Relaxed structures from a DFT study of interstitial W in Sc2O3 (Ia-3)

They can include metastable forms and reference structures, such as a clean host or a free molecule. Learned potentials proposed many of the starting structures, and made any amorphous part.

A periodic cell (O48Sc32W, charge +3, net moment 3 μB), relaxed in HSE06:
81
Lattice="0 0 -9.8336 0 9.8336 0 9.8336 0 0" pbc="T T T"
O 3.525 1.295 -8.902
O 6.276 3.613 -8.929
O 1.431 6.202 -8.887
O 8.372 8.525 -8.781
O 3.94 8.439 -8.555
O 8.888 1.431 -8.546
O 0.948 3.534 -8.536
O 3.634 3.996 -8.458
O 5.968 6.376 -8.526
O 1.302 8.928 -8.473
O 6.194 0.975 -8.44
O 8.525 5.967 -8.371
Sc 4.865 2.45 -7.74
Sc 0.252 7.384 -7.719
Sc 2.797 0.042 -7.385
Sc 7.72 0.252 -7.364
Sc 7.03 4.663 -7.385
Sc 2.119 4.872 -7.364
W 7.375 7.374 -7.375
Sc 0.051 2.465 -7.009
Sc 4.663 7.364 -7.03
O 6.224 8.781 -6.377
O 1.282 0.919 -6.291
O 8.555 3.939 -6.309
O 3.614 5.82 -6.276
O 3.968 1.381 -6.213
O 5.862 3.484 -6.202
O 0.975 6.309 -6.194
O 8.781 8.372 -6.223
O 6.377 6.223 -5.968
O 3.484 8.546 -5.862
O 8.473 1.301 -5.82
O 1.391 3.62 -5.847
Sc 0.017 0.009 -4.881
Sc 4.883 0.015 -4.907
Sc 2.458 2.102 -4.907
Sc 7.385 2.797 -4.873
Sc 0.006 4.909 -4.91
Sc 4.906 4.881 -4.9
Sc 2.45 7.009 -4.864
Sc 7.365 7.719 -4.664
O 6.292 1.282 -3.996
O 3.543 3.623 -3.984
O 1.382 8.535 -3.968
O 8.44 6.193 -3.939
O 0.932 1.373 -3.623
O 8.903 3.524 -3.62
O 3.997 6.291 -3.633
O 5.821 8.473 -3.614
O 3.624 0.931 -3.543
O 6.213 3.968 -3.534
O 1.296 5.846 -3.525
O 8.546 8.887 -3.484
Sc 4.908 2.456 -2.814
Sc 0.043 7.364 -2.797
Sc 2.102 0.008 -2.457
Sc 2.813 4.907 -2.458
Sc 7.74 4.864 -2.466
Sc 7.009 0.051 -2.45
Sc 0.008 2.458 -2.102
Sc 4.873 7.385 -2.119
O 8.536 0.947 -1.381
O 1.292 3.983 -1.373
O 6.203 5.861 -1.432
O 3.62 8.902 -1.391
O 5.846 1.391 -1.295
O 3.984 3.542 -1.292
O 8.928 6.276 -1.302
O 0.919 8.457 -1.282
O 6.309 8.555 -0.976
O 1.373 1.292 -0.932
O 8.458 3.633 -0.919
O 3.534 6.213 -0.948
Sc 7.384 7.029 -0.252
Sc 2.466 7.739 -0.051
Sc 0.009 0.033 -0.016
Sc 4.91 0.005 -0.006
Sc 7.364 2.117 -0.042
Sc 2.458 2.813 -0.008
Sc 0.033 4.899 -0.009
Sc 4.9 4.906 -0.034

A periodic cell (O48Sc32W, charge +2, net moment 2 μB), relaxed in HSE06:
81
Lattice="0 0 -9.8336 0 9.8336 0 9.8336 0 0" pbc="T T T"
O 3.538 1.292 -8.908
O 6.292 3.607 -8.932
O 1.451 6.19 -8.901
O 8.436 8.503 -8.828
O 8.902 1.414 -8.556
O 3.957 8.442 -8.555
O 6.205 0.955 -8.45
O 0.957 3.524 -8.545
O 3.645 3.985 -8.461
O 5.953 6.353 -8.541
O 1.32 8.918 -8.48
O 8.55 5.945 -8.435
Sc 4.899 2.449 -7.743
Sc 0.234 7.37 -7.745
Sc 2.809 0.034 -7.391
Sc 7.726 0.155 -7.376
Sc 7.043 4.744 -7.388
Sc 2.126 4.866 -7.373
W 7.385 7.367 -7.382
Sc 0.037 2.451 -7.021
Sc 4.701 7.363 -7.019
O 1.29 0.915 -6.303
O 8.564 3.944 -6.314
O 3.616 5.815 -6.284
O 6.218 8.789 -6.329
O 3.979 1.375 -6.219
O 5.867 3.485 -6.208
O 0.978 6.291 -6.208
O 8.817 8.38 -6.222
O 1.398 3.607 -5.856
O 6.334 6.23 -5.937
O 3.484 8.543 -5.863
O 8.478 1.292 -5.833
Sc 4.901 0.003 -4.918
Sc 2.465 2.092 -4.916
Sc 7.39 2.789 -4.902
Sc 0.011 4.9 -4.925
Sc 4.925 4.886 -4.918
Sc 2.455 7 -4.881
Sc 0.012 9.829 -4.904
Sc 7.358 7.715 -4.69
O 6.302 1.278 -3.998
O 3.549 3.617 -3.989
O 8.447 6.185 -3.96
O 1.389 8.526 -3.978
O 0.94 1.364 -3.632
O 8.911 3.512 -3.63
O 3.999 6.29 -3.636
O 5.827 8.473 -3.6
O 3.631 0.926 -3.545
O 6.222 3.961 -3.543
O 1.304 5.838 -3.535
O 8.551 8.881 -3.491
Sc 4.918 2.452 -2.823
Sc 0.046 7.358 -2.814
Sc 7.018 0.042 -2.452
Sc 2.827 4.901 -2.465
Sc 7.751 4.858 -2.478
Sc 2.108 9.832 -2.466
Sc 0.018 2.448 -2.107
Sc 4.89 7.376 -2.116
O 8.547 0.939 -1.387
O 1.304 3.974 -1.385
O 6.218 5.852 -1.439
O 3.631 8.895 -1.395
O 5.858 1.388 -1.3
O 3.996 3.536 -1.298
O 8.942 6.26 -1.331
O 0.937 8.443 -1.294
O 3.547 6.206 -0.952
O 6.323 8.548 -0.97
O 1.388 1.283 -0.941
O 8.467 3.621 -0.933
Sc 7.412 7.018 -0.24
Sc 0.01 0.015 -0.013
Sc 4.925 -0.001 -0.005
Sc 7.379 2.11 -0.029
Sc 2.47 2.808 -0.015
Sc 0.034 4.897 -0.012
Sc 4.924 4.904 -0.025
Sc 2.481 7.733 -0.049

A periodic cell (O48Sc32W, charge +1, net moment 1 μB), relaxed in HSE06 with forces of up to 0.11 eV/Å left:
81
Lattice="0 0 -9.8336 0 9.8336 0 9.8336 0 0" pbc="T T T"
Sc 9.832 0.012 -9.829
Sc 0.013 4.919 -9.832
O 3.525 1.296 -8.901
O 6.276 3.598 -8.927
O 1.434 6.2 -8.895
O 8.447 8.531 -8.833
O 3.958 8.447 -8.553
O 8.896 1.433 -8.549
O 0.945 3.535 -8.537
O 3.629 3.985 -8.451
O 5.915 6.301 -8.532
O 1.318 8.927 -8.473
O 6.196 0.958 -8.449
O 8.533 5.914 -8.446
Sc 4.886 2.449 -7.739
Sc 0.165 7.384 -7.727
Sc 2.804 0.025 -7.381
Sc 7.728 0.165 -7.364
Sc 7.022 4.752 -7.385
Sc 2.112 4.889 -7.368
W 7.374 7.372 -7.375
Sc 0.03 2.466 -7.01
Sc 4.752 7.364 -7.022
O 1.287 0.929 -6.298
O 8.553 3.957 -6.301
O 3.598 5.822 -6.276
O 6.219 8.833 -6.303
O 3.971 1.379 -6.212
O 5.854 3.483 -6.201
O 0.958 6.301 -6.195
O 8.833 8.447 -6.218
O 6.303 6.217 -5.915
O 3.483 8.547 -5.854
O 8.474 1.318 -5.822
O 1.391 3.618 -5.848
Sc 2.459 2.097 -4.91
Sc 7.381 2.803 -4.891
Sc 0 4.915 -4.915
Sc 4.917 4.903 -4.919
Sc 2.449 7.009 -4.885
Sc 4.904 9.829 -4.917
Sc 9.829 9.831 -4.904
Sc 7.365 7.727 -4.752
O 6.298 1.286 -3.986
O 3.536 3.622 -3.982
O 8.448 6.195 -3.956
O 1.381 8.537 -3.971
O 0.934 1.379 -3.622
O 8.902 3.524 -3.619
O 3.987 6.297 -3.629
O 5.823 8.473 -3.598
O 3.623 0.933 -3.537
O 6.212 3.97 -3.535
O 1.297 5.848 -3.525
O 8.549 8.895 -3.482
Sc 4.91 2.457 -2.819
Sc 0.026 7.368 -2.803
Sc 2.098 0.005 -2.459
Sc 2.818 4.909 -2.457
Sc 7.739 4.885 -2.466
Sc 7.01 0.029 -2.449
Sc 0.005 2.457 -2.097
Sc 4.89 7.38 -2.112
O 8.537 0.944 -1.38
O 1.293 3.981 -1.379
O 6.201 5.854 -1.433
O 3.619 8.9 -1.391
O 5.848 1.391 -1.296
O 3.982 3.535 -1.293
O 8.926 6.275 -1.318
O 0.929 8.451 -1.286
O 6.301 8.553 -0.959
O 1.379 1.292 -0.934
O 8.451 3.628 -0.929
O 3.535 6.211 -0.945
Sc 7.385 7.021 -0.163
Sc 7.369 2.111 -0.025
Sc 2.457 2.818 -0.006
Sc 4.919 4.916 -0.013
Sc 2.467 7.739 -0.03
Sc 4.916 9.832 0

A periodic cell (O48Sc32W), relaxed in HSE06 with forces of up to 0.13 eV/Å left:
81
Lattice="0 0 -9.8336 0 9.8336 0 9.8336 0 0" pbc="T T T"
Sc 4.93 4.917 -9.83
Sc 4.928 9.82 -9.821
Sc 9.832 9.83 -9.82
O 3.526 1.297 -8.899
O 6.287 3.593 -8.923
O 1.427 6.194 -8.895
O 8.495 8.519 -8.852
O 8.896 1.426 -8.555
O 3.943 8.453 -8.561
O 6.188 0.972 -8.454
O 0.943 3.53 -8.54
O 3.628 3.979 -8.45
O 8.52 5.896 -8.495
O 5.898 6.254 -8.52
O 1.322 8.923 -8.462
Sc 4.896 2.456 -7.737
Sc 0.126 7.358 -7.711
Sc 2.802 0.023 -7.381
Sc 7.711 0.126 -7.39
Sc 7.038 4.789 -7.359
Sc 2.115 4.891 -7.368
W 7.377 7.373 -7.371
Sc 0.02 2.459 -7.012
Sc 4.789 7.39 -7.038
O 1.288 0.935 -6.299
O 8.561 3.943 -6.294
O 3.594 5.825 -6.287
O 6.229 8.852 -6.255
O 3.973 1.385 -6.209
O 5.854 3.488 -6.193
O 0.973 6.295 -6.188
O 8.854 8.496 -6.228
O 1.39 3.617 -5.85
O 6.253 6.228 -5.896
O 3.488 8.554 -5.854
O 8.463 1.322 -5.826
Sc 9.821 -0.001 -4.918
Sc 2.461 2.098 -4.91
Sc 7.381 2.801 -4.892
Sc 4.916 4.918 -4.929
Sc 9.822 4.927 -4.927
Sc 2.457 7.011 -4.895
Sc 4.918 9.819 -4.917
Sc 7.391 7.71 -4.791
O 6.3 1.287 -3.98
O 3.531 3.622 -3.979
O 1.386 8.539 -3.974
O 8.455 6.188 -3.943
O 0.937 1.385 -3.623
O 8.899 3.525 -3.618
O 3.981 6.298 -3.627
O 5.827 8.462 -3.594
O 3.624 0.936 -3.531
O 6.21 3.973 -3.53
O 1.298 5.85 -3.526
O 8.555 8.894 -3.489
Sc 4.911 2.459 -2.817
Sc 0.024 7.368 -2.801
Sc 2.099 0.005 -2.46
Sc 7.012 0.02 -2.456
Sc 2.817 4.91 -2.455
Sc 7.738 4.895 -2.459
Sc 0.004 2.455 -2.098
Sc 4.892 7.381 -2.114
O 8.54 0.942 -1.386
O 1.292 3.979 -1.385
O 6.194 5.854 -1.428
O 3.618 8.899 -1.39
O 5.85 1.39 -1.297
O 3.98 3.531 -1.292
O 8.923 6.286 -1.322
O 0.935 8.45 -1.288
O 6.295 8.56 -0.974
O 1.384 1.292 -0.936
O 8.45 3.627 -0.936
O 3.53 6.208 -0.942
Sc 7.358 7.038 -0.127
Sc 7.368 2.113 -0.023
Sc 2.455 2.816 -0.005
Sc 9.831 4.929 0.001
Sc 2.46 7.737 -0.021

A periodic cell (O48Sc32W, charge +2), relaxed in HSE06 with forces of up to 0.15 eV/Å left:
81
Lattice="0 0 -9.8336 0 9.8336 0 9.8336 0 0" pbc="T T T"
O 3.524 1.298 -8.902
O 6.272 3.615 -8.932
O 1.436 6.203 -8.891
O 8.373 8.543 -8.815
O 3.952 8.446 -8.552
O 8.892 1.434 -8.546
O 0.949 3.536 -8.533
O 3.632 3.993 -8.456
O 5.937 6.378 -8.542
O 1.3 8.931 -8.477
O 6.198 0.964 -8.448
O 8.542 5.935 -8.366
Sc 4.879 2.451 -7.74
Sc 0.195 7.39 -7.725
Sc 2.799 0.029 -7.384
Sc 7.725 0.193 -7.36
Sc 7.022 4.718 -7.39
Sc 2.117 4.885 -7.366
W 7.377 7.377 -7.373
Sc 0.037 2.464 -7.009
Sc 4.719 7.358 -7.024
O 6.205 8.813 -6.382
O 1.283 0.921 -6.293
O 8.552 3.951 -6.301
O 3.615 5.817 -6.272
O 3.967 1.379 -6.217
O 5.857 3.478 -6.202
O 0.964 6.302 -6.197
O 8.816 8.372 -6.205
O 6.378 6.205 -5.936
O 3.479 8.546 -5.857
O 8.477 1.298 -5.819
O 1.392 3.617 -5.847
Sc 0.009 0.001 -4.884
Sc 4.884 0.008 -4.914
Sc 2.457 2.097 -4.911
Sc 7.384 2.798 -4.886
Sc 0.01 4.905 -4.906
Sc 4.915 4.885 -4.908
Sc 2.451 7.008 -4.878
Sc 7.361 7.723 -4.722
O 6.293 1.282 -3.994
O 3.541 3.621 -3.983
O 8.447 6.196 -3.95
O 1.38 8.532 -3.967
O 0.932 1.375 -3.621
O 8.903 3.522 -3.617
O 3.995 6.292 -3.633
O 5.82 8.476 -3.617
O 3.622 0.931 -3.541
O 6.216 3.966 -3.535
O 1.298 5.846 -3.523
O 8.546 8.89 -3.48
Sc 4.911 2.456 -2.818
Sc 0.03 7.365 -2.797
Sc 2.098 0.005 -2.457
Sc 7.009 0.037 -2.451
Sc 2.818 4.91 -2.459
Sc 7.74 4.878 -2.463
Sc 0.005 2.459 -2.097
Sc 4.886 7.383 -2.118
O 8.533 0.948 -1.38
O 1.293 3.984 -1.373
O 6.203 5.857 -1.436
O 3.618 8.902 -1.393
O 5.846 1.393 -1.298
O 3.984 3.541 -1.294
O 8.931 6.272 -1.299
O 0.922 8.455 -1.283
O 6.302 8.552 -0.965
O 1.375 1.294 -0.932
O 8.456 3.632 -0.921
O 3.536 6.215 -0.949
Sc 7.389 7.025 -0.195
Sc 0.002 0.031 -0.009
Sc 4.906 0.009 -0.01
Sc 7.366 2.116 -0.029
Sc 2.459 2.818 -0.004
Sc 0.03 4.907 0
Sc 4.908 4.915 -0.03
Sc 2.465 7.74 -0.038

A periodic cell (O48Sc32W, charge +6), relaxed in DD-RSH-CAM with forces of up to 0.13 eV/Å left:
81
Lattice="0 0 -9.8336 0 9.8336 0 9.8336 0 0" pbc="T T T"
Sc 7.326 6.969 -9.816
O 6.297 3.641 -8.881
O 1.372 6.209 -8.855
O 3.102 1.331 -8.808
O 8.405 8.46 -8.848
W 1.171 1.172 -8.669
O 9.137 1.222 -8.605
O 1.235 9.137 -8.617
O 6.21 0.984 -8.467
O 1.031 3.101 -8.508
O 3.632 4.005 -8.496
O 8.554 5.793 -8.451
O 5.868 6.311 -8.527
O 3.961 8.476 -8.514
Sc 4.967 2.53 -7.666
Sc 9.756 7.254 -7.665
Sc 7.001 4.937 -7.36
Sc 2.175 4.966 -7.309
Sc 7.687 9.777 -7.325
Sc 3.079 9.677 -7.162
Sc 4.977 7.327 -6.997
Sc 9.679 2.677 -6.762
O 1.333 1.03 -6.738
O 3.634 5.848 -6.299
O 6.227 8.89 -6.296
O 4.006 1.343 -6.207
O 5.848 3.54 -6.206
O 8.477 4.085 -6.208
O 0.959 6.296 -6.198
O 8.9 8.461 -6.19
O 8.478 1.325 -5.88
O 6.306 6.216 -5.851
O 1.344 3.632 -5.834
O 3.632 8.476 -5.753
Sc 2.53 2.174 -4.873
Sc 7.328 2.842 -4.863
Sc 4.94 4.939 -4.9
Sc 0 4.975 -4.853
Sc 2.48 7 -4.902
Sc 7.368 7.698 -4.898
Sc 4.987 9.832 -4.864
Sc 9.749 9.795 -4.832
O 6.311 1.312 -3.972
O 3.541 3.634 -3.992
O 8.456 6.222 -3.95
O 1.39 8.553 -4.046
O 0.984 1.372 -3.631
O 8.891 3.543 -3.613
O 3.989 6.305 -3.624
O 5.89 8.455 -3.617
O 3.641 0.958 -3.543
O 6.216 3.988 -3.534
O 1.312 5.867 -3.528
O 8.564 8.907 -3.477
Sc 0.023 7.326 -2.87
Sc 4.937 2.479 -2.839
Sc 2.174 9.756 -2.585
Sc 6.969 0.023 -2.513
Sc 7.699 4.941 -2.472
Sc 2.843 4.976 -2.512
Sc 9.778 2.514 -2.153
Sc 4.942 7.367 -2.141
O 8.46 0.991 -1.436
O 4.086 3.631 -1.363
O 1.326 3.96 -1.362
O 6.223 5.889 -1.384
O 0.992 8.404 -1.379
O 3.65 8.899 -1.378
O 5.793 1.389 -1.286
O 8.908 6.363 -1.275
O 8.461 3.648 -0.94
O 3.544 6.226 -0.949
O 6.363 8.564 -0.932
O 1.224 1.234 -0.703
Sc 9.389 9.389 -0.45
Sc 2.678 3.076 -0.161
Sc 7.254 2.173 -0.084
Sc 9.796 5.006 -0.092
Sc 2.515 7.686 -0.062
Sc 4.976 4.986 -0.006
Sc 5.007 9.748 -0.044

A periodic cell (O48Sc32W, charge +5, net moment 1 μB), relaxed in DD-RSH-CAM:
81
Lattice="0 0 -9.8336 0 9.8336 0 9.8336 0 0" pbc="T T T"
Sc 7.329 6.97 -9.83
O 6.292 3.626 -8.89
O 1.372 6.187 -8.868
O 8.393 8.465 -8.861
O 3.15 1.298 -8.841
W 1.154 1.158 -8.69
O 9.067 1.288 -8.568
O 1.274 9.066 -8.552
O 6.189 0.971 -8.468
O 0.999 3.145 -8.543
O 3.628 3.994 -8.507
O 8.551 5.798 -8.453
O 5.865 6.299 -8.537
O 3.973 8.45 -8.522
Sc 4.938 2.506 -7.685
Sc 9.775 7.275 -7.686
Sc 6.992 4.928 -7.372
Sc 2.155 4.938 -7.331
Sc 7.682 9.787 -7.337
Sc 3.045 9.658 -7.19
Sc 4.968 7.319 -7.004
Sc 9.657 2.658 -6.799
O 1.303 1.009 -6.711
O 3.621 5.831 -6.311
O 6.221 8.884 -6.302
O 3.992 1.33 -6.213
O 5.832 3.527 -6.218
O 8.464 4.076 -6.217
O 0.95 6.29 -6.212
O 8.893 8.455 -6.209
O 8.456 1.319 -5.869
O 6.298 6.205 -5.858
O 1.33 3.626 -5.847
O 3.62 8.465 -5.767
Sc 2.509 2.155 -4.902
Sc 7.319 2.835 -4.872
Sc 4.928 4.927 -4.912
Sc 9.823 4.967 -4.867
Sc 2.468 6.992 -4.911
Sc 7.365 7.698 -4.91
Sc 4.972 9.822 -4.873
Sc 9.758 9.791 -4.866
O 6.301 1.301 -3.975
O 3.528 3.62 -4.008
O 8.445 6.216 -3.957
O 1.386 8.55 -4.041
O 0.972 1.369 -3.651
O 8.885 3.537 -3.618
O 3.981 6.298 -3.633
O 5.881 8.444 -3.623
O 3.628 0.949 -3.549
O 6.207 3.98 -3.541
O 1.302 5.865 -3.538
O 8.554 8.9 -3.511
Sc 0.008 7.328 -2.866
Sc 4.929 2.467 -2.846
Sc 2.154 9.77 -2.567
Sc 6.971 0.008 -2.51
Sc 7.699 4.928 -2.473
Sc 2.836 4.967 -2.52
Sc 9.788 2.502 -2.157
Sc 4.929 7.365 -2.139
O 8.471 0.973 -1.443
O 4.076 3.621 -1.374
O 1.321 3.969 -1.386
O 6.217 5.881 -1.394
O 0.974 8.399 -1.372
O 3.629 8.892 -1.385
O 5.801 1.386 -1.29
O 8.902 6.328 -1.283
O 3.537 6.22 -0.954
O 8.456 3.628 -0.948
O 6.329 8.554 -0.938
O 1.29 1.276 -0.764
Sc 9.449 9.448 -0.382
Sc 2.66 3.045 -0.176
Sc 7.277 2.151 -0.066
Sc 9.794 4.968 -0.077
Sc 2.501 7.683 -0.052
Sc 4.969 4.973 -0.017
Sc 4.969 9.762 -0.046

A periodic cell (O48Sc32W, charge +4, net moment 2 μB), relaxed in DD-RSH-CAM with forces of up to 0.12 eV/Å left:
81
Lattice="0 0 -9.8336 0 9.8336 0 9.8336 0 0" pbc="T T T"
O 6.292 3.616 -8.893
O 1.375 6.192 -8.874
O 8.399 8.479 -8.875
O 3.249 1.273 -8.835
W 1.167 1.222 -8.653
O 9.042 1.325 -8.572
O 1.302 9.011 -8.551
O 6.198 0.963 -8.466
O 0.959 3.295 -8.544
O 3.625 3.989 -8.498
O 5.867 6.287 -8.538
O 4.002 8.422 -8.527
O 8.55 5.814 -8.45
Sc 4.923 2.484 -7.698
Sc 9.8 7.311 -7.704
Sc 6.99 4.924 -7.378
Sc 7.697 9.8 -7.351
Sc 2.137 4.934 -7.345
Sc 3.034 9.638 -7.232
Sc 4.969 7.313 -7.005
Sc 9.658 2.681 -6.823
O 1.32 1.02 -6.674
O 3.619 5.827 -6.311
O 6.228 8.883 -6.304
O 3.993 1.319 -6.211
O 5.828 3.52 -6.22
O 8.457 4.083 -6.211
O 0.947 6.298 -6.214
O 8.896 8.463 -6.218
O 8.458 1.329 -5.874
O 6.298 6.201 -5.857
O 1.326 3.633 -5.839
O 3.619 8.46 -5.78
Sc 2.503 2.141 -4.918
Sc 7.317 2.831 -4.872
Sc 4.92 4.918 -4.915
Sc 9.822 4.969 -4.866
Sc 2.467 6.993 -4.912
Sc 7.367 7.705 -4.916
Sc 4.964 9.819 -4.88
Sc 9.77 9.799 -4.882
O 6.298 1.295 -3.972
O 3.524 3.613 -4.008
O 8.441 6.217 -3.958
O 1.385 8.553 -4.038
O 0.966 1.373 -3.662
O 8.883 3.535 -3.617
O 3.979 6.293 -3.632
O 5.878 8.439 -3.623
O 3.622 0.944 -3.547
O 6.202 3.975 -3.537
O 1.299 5.868 -3.54
O 8.551 8.902 -3.529
Sc 0.002 7.331 -2.864
Sc 4.921 2.461 -2.837
Sc 7.704 4.923 -2.466
Sc 2.83 4.957 -2.511
Sc 2.139 9.787 -2.543
Sc 6.974 9.832 -2.497
Sc 9.797 2.49 -2.149
Sc 4.922 7.365 -2.13
O 8.477 0.954 -1.44
O 4.051 3.602 -1.362
O 1.312 3.973 -1.403
O 6.214 5.873 -1.393
O 0.973 8.38 -1.379
O 3.62 8.896 -1.383
O 5.811 1.383 -1.29
O 8.897 6.314 -1.286
O 3.537 6.216 -0.954
O 8.454 3.618 -0.949
O 6.309 8.548 -0.938
O 1.287 1.258 -0.809
Sc 9.521 9.479 -0.346
Sc 7.301 2.137 -0.053
Sc 2.611 3.021 -0.146
Sc 9.801 4.946 -0.051
Sc 4.957 4.957 -0.018
Sc 7.334 6.975 0
Sc 2.491 7.696 -0.037
Sc 4.946 9.783 -0.036

A periodic cell (O48Sc32W, charge +3, net moment 3 μB), relaxed in DD-RSH-CAM:
81
Lattice="0 0 -9.8336 0 9.8336 0 9.8336 0 0" pbc="T T T"
O 3.531 1.296 -8.898
O 6.275 3.612 -8.921
O 1.423 6.205 -8.886
O 8.373 8.52 -8.78
O 8.887 1.423 -8.543
O 0.95 3.541 -8.534
O 3.632 3.99 -8.462
O 5.97 6.375 -8.52
O 3.937 8.443 -8.549
O 1.302 8.92 -8.474
O 6.2 0.979 -8.444
O 8.52 5.968 -8.372
Sc 4.867 2.447 -7.737
Sc 0.248 7.381 -7.721
Sc 2.795 0.041 -7.384
Sc 7.721 0.248 -7.368
Sc 7.028 4.667 -7.381
Sc 2.121 4.873 -7.366
W 7.375 7.374 -7.375
Sc 0.049 2.468 -7.011
Sc 4.668 7.367 -7.028
O 6.23 8.78 -6.377
O 1.284 0.925 -6.287
O 8.549 3.936 -6.305
O 3.614 5.828 -6.275
O 3.966 1.374 -6.215
O 5.863 3.492 -6.205
O 0.979 6.305 -6.2
O 8.78 8.373 -6.229
O 6.377 6.229 -5.969
O 1.386 3.619 -5.851
O 3.493 8.543 -5.863
O 8.474 1.302 -5.828
Sc 0.017 0.013 -4.881
Sc 4.883 0.016 -4.903
Sc 2.458 2.105 -4.907
Sc 7.383 2.795 -4.873
Sc 0.005 4.911 -4.911
Sc 4.902 4.881 -4.9
Sc 2.448 7.011 -4.867
Sc 7.369 7.721 -4.668
O 6.288 1.283 -3.99
O 3.547 3.621 -3.98
O 1.375 8.533 -3.966
O 8.444 6.199 -3.936
O 0.936 1.369 -3.621
O 8.899 3.529 -3.619
O 3.991 6.287 -3.631
O 5.83 8.474 -3.613
O 3.622 0.935 -3.547
O 6.215 3.966 -3.541
O 1.297 5.851 -3.53
O 8.543 8.886 -3.492
Sc 4.908 2.457 -2.811
Sc 0.042 7.365 -2.794
Sc 2.105 0.008 -2.458
Sc 2.81 4.907 -2.458
Sc 7.738 4.865 -2.469
Sc 7.011 0.049 -2.447
Sc 0.008 2.457 -2.104
Sc 4.874 7.383 -2.121
O 8.535 0.949 -1.374
O 1.294 3.979 -1.368
O 6.206 5.863 -1.424
O 3.619 8.898 -1.386
O 5.85 1.386 -1.296
O 3.98 3.546 -1.294
O 8.92 6.275 -1.302
O 0.925 8.461 -1.284
O 6.306 8.549 -0.979
O 1.369 1.294 -0.936
O 8.461 3.631 -0.925
O 3.541 6.214 -0.95
Sc 7.381 7.028 -0.247
Sc 0.013 0.033 -0.016
Sc 4.911 0.003 -0.004
Sc 7.366 2.12 -0.042
Sc 2.458 2.81 -0.008
Sc 0.033 4.899 -0.013
Sc 4.899 4.902 -0.034
Sc 2.469 7.737 -0.049

A periodic cell (O48Sc32W, charge +2, net moment 2 μB), relaxed in DD-RSH-CAM:
81
Lattice="0 0 -9.8336 0 9.8336 0 9.8336 0 0" pbc="T T T"
O 3.544 1.294 -8.903
O 6.29 3.607 -8.924
O 1.442 6.193 -8.9
O 8.442 8.498 -8.829
O 8.901 1.404 -8.552
O 6.211 0.957 -8.455
O 0.959 3.53 -8.543
O 3.643 3.978 -8.465
O 5.953 6.349 -8.534
O 3.956 8.445 -8.549
O 1.322 8.911 -8.482
O 8.546 5.945 -8.44
Sc 4.902 2.447 -7.74
Sc 0.231 7.368 -7.748
Sc 2.807 0.033 -7.389
Sc 7.728 0.15 -7.379
Sc 7.041 4.748 -7.385
Sc 2.128 4.867 -7.375
W 7.385 7.368 -7.382
Sc 0.034 2.454 -7.024
Sc 4.704 7.365 -7.015
O 1.292 0.922 -6.299
O 8.558 3.942 -6.309
O 3.613 5.822 -6.282
O 6.222 8.789 -6.323
O 3.977 1.369 -6.221
O 5.869 3.495 -6.21
O 0.979 6.288 -6.214
O 8.818 8.386 -6.229
O 1.392 3.606 -5.861
O 6.328 6.235 -5.936
O 3.493 8.54 -5.864
O 8.479 1.292 -5.84
Sc 4.902 0.004 -4.914
Sc 2.466 2.096 -4.916
Sc 7.388 2.787 -4.902
Sc 0.009 4.901 -4.926
Sc 4.922 4.887 -4.917
Sc 2.452 7.002 -4.884
Sc 0.013 9.832 -4.905
Sc 7.359 7.717 -4.696
O 6.298 1.28 -3.991
O 3.553 3.615 -3.985
O 8.45 6.191 -3.958
O 1.382 8.524 -3.977
O 0.943 1.36 -3.63
O 8.906 3.518 -3.629
O 3.992 6.287 -3.633
O 5.835 8.474 -3.599
O 3.629 0.93 -3.549
O 6.224 3.96 -3.549
O 1.305 5.843 -3.541
O 8.547 8.88 -3.5
Sc 4.919 2.452 -2.819
Sc 0.044 7.36 -2.812
Sc 2.824 4.901 -2.464
Sc 7.749 4.861 -2.481
Sc 2.111 9.832 -2.467
Sc 7.021 0.039 -2.449
Sc 0.017 2.447 -2.111
Sc 4.891 7.374 -2.119
O 8.545 0.94 -1.381
O 1.306 3.97 -1.38
O 6.221 5.853 -1.43
O 3.63 8.891 -1.39
O 5.863 1.382 -1.3
O 3.993 3.541 -1.3
O 8.935 6.259 -1.332
O 0.944 8.446 -1.297
O 3.554 6.208 -0.954
O 6.319 8.542 -0.973
O 1.383 1.285 -0.945
O 8.471 3.619 -0.939
Sc 7.41 7.016 -0.234
Sc 0.015 0.013 -0.014
Sc 7.382 2.112 -0.028
Sc 2.469 2.804 -0.015
Sc 0.033 4.896 -0.016
Sc 4.924 4.902 -0.024
Sc 2.484 7.731 -0.047
Sc 4.926 9.831 -0.004
